Benchmark for ScAu4 (I4/m)

### Formation energy
| source | value | notes |
|---|---|---|
| optPBE-vdW | -0.571 eV/atom | calculated |
| r²SCAN+rVV10 | -0.583 eV/atom | calculated |
| MS2 | -0.58 eV/atom | calculated |
| DFT-r2SCAN | -0.583 eV/atom | calculated |
| DFT (LDA) | -0.625 eV/atom | calculated |
| r²SCAN+SOC | -0.607 eV/atom | calculated |
| DFT-HSE06 | -0.583 eV/atom | calculated |
| PET-MAD-S 1.6 (machine-learned potential) | -0.571 eV/atom | calculated |
| BEEF-vdW | -0.51 eV/atom | calculated |
| MACE-MPA-0 (machine-learned potential) | -0.519 eV/atom | calculated |
| DFT-PBEsol | -0.587 eV/atom | calculated |
| DFT-PBE | -0.561 eV/atom | calculated |
| expt. | -286.5 kJ/mol, or -0.5939 eV/atom | formation enthalpy, high-temperature direct synthesis calorimetry |